{"formula": "Sc4N3F3", "sg": "C2", "case": "-2% uniaxial strain along [100]", "xc": "PBEsol", "hole effective mass (harmonic mean over directions) [m0]": 3.067, "total energy per atom referenced to zero strain [meV/atom]": 1.382, "uniaxial stress (+ tensile, − compressive) [GPa]": -1.662}
{"formula": "PbSiCTe", "sg": "R3m", "case": "at 1 GPa", "xc": "r²SCAN+rVV10", "volume per atom [A^3/atom]": 25.6}
{"formula": "Ta2O5", "sg": "Cmmm", "case": "+1.5% biaxial strain in the (001) plane", "xc": "PBE", "hole effective mass (harmonic mean over directions) [m0]": 2.303, "total energy per atom referenced to zero strain [meV/atom]": 10.06, "average in-plane stress (tensile positive) [GPa]": 7.667}
{"formula": "Li3SbO4", "sg": "Pmn21", "case": "at 3 GPa", "xc": "TASK", "theoretical minimum direct band gap [eV]": 4.290}
{"formula": "VS2", "sg": "P-3m1", "case": "+1.2% biaxial strain in the (0001) plane", "xc": "r²SCAN+rVV10", "density of states at the Fermi energy [states/eV per atom]": 0.899, "mean magnitude of the group velocity on the Fermi surface [10⁵ m/s]": 2.735, "total energy per atom referenced to zero strain [meV/atom]": 2.978, "average in-plane stress (tensile positive) [GPa]": 2.330}
{"formula": "Ta3Nb3C2P4", "sg": "P-3m1", "xc": "MACE-MPA-0 (machine-learned potential)", "softest optical mode frequency at q = 0 (negative if unstable) [1/cm]": 31.94}
{"formula": "Te4Se5", "sg": "P1", "xc": "PBEsol", "volume per atom [A^3/atom]": 27.6}
{"formula": "Ta2AsP", "sg": "Imm2", "case": "+0.75% uniaxial strain along [100]", "xc": "PBE", "lattice constant a [Å]": 3.406, "unit-cell parameter b [Å]": 3.411, "unit cell dimension c [Å]": 11.58, "mass density [g/cc]": 11.55, "mean nearest-neighbour distance [Å]": 2.565, "smallest first-neighbour distance of arsenic [Å]": 2.616}
{"formula": "anatase-type ZrO2", "xc": "PBEsol", "theoretical minimum direct band gap [eV]": 4.040, "experiment": "ZrO2 (monoclinic, P21/c): smallest direct gap 5.3 eV (electron energy loss spectroscopy)"}
{"formula": "BaCaTi2O6", "sg": "Imm2", "xc": "SevenNet-l3i5+D3(BJ) (machine-learned potential)", "enthalpy of formation [eV atom⁻¹]": -3.17}
{"formula": "CdSbInS4", "sg": "I-4", "xc": "PET-OMAD-S (machine-learned potential)", "elastic stiffness coefficient c11 [GPa]": 29.33, "elastic stiffness coefficient c12 [GPa]": 26.44, "elastic stiffness coefficient c13 [GPa]": 16.23, "elastic stiffness coefficient c33 [GPa]": 29.18, "elastic stiffness coefficient c44 [GPa]": -88.99}
{"formula": "NaBaZrBiO6", "sg": "F-43m", "xc": "vdW-DF-C09", "electron band mass [m0]": 0.33}
{"formula": "corundum-type In2O3", "xc": "LDA", "theoretical minimum direct band gap [eV]": 1.066, "experiment": "In2O3 (bixbyite, Ia-3): band gap 2.9 eV (direct)"}
{"formula": "ordered CGe0.5Si0.5", "sg": "R3m", "xc": "PET-OMat-S (machine-learned potential)", "enthalpy of formation [eV atom⁻¹]": 0.07}
{"formula": "Ce3ZrO8", "sg": "P4/mmm", "case": "started as P-4m2", "xc": "PBE+U", "volume per atom [A^3/atom]": 13.0}
{"formula": "Ga5AlN6", "sg": "Cm", "case": "at 7.5 GPa", "xc": "GFN1-xTB (tight binding)", "volume per atom [A^3/atom]": 12.0}